1. strontium samarium aluminum oxide (SrSm2Al2O7) (I4/mmm, tetragonal): r2SCAN incompressibility 189 GPa [experimental value: bulk modulus = 159.8 GPa (polycrystal, sound velocity)]
2. ZnAl2Se2S2 (C2, monoclinic): r2SCAN incompressibility 48 GPa